(001) face-centered cubic Pt surface, thickness t = 11.9 Å by MS2 → WF 5.75 eV; vs experiment: Pt (Fm-3m): work function = 5.4 eV (approximate)
AgInTe₂ [No. 122] by PBE → volume 35.0 Å3/atom; vs experiment: volume = 33.02 Å³/atom (diffraction)